Calculated properties

## grossite (monocalcium dialuminate)
rVV10 results
lattice parameter along the a axis: 12.906 Å
length of lattice vector b: 8.952 Å
unit-cell parameter c: 5.503 Å
lattice angle β: 105.66 °
observed: a = 12.886, b = 8.883, c = 5.442 Å (295 K, powder X-ray diffraction, on the paper's own axes)

## cubic rubidium hexaiodotellurate(IV)
optB88-vdW results
calculated minimum direct energy gap: 1.42 eV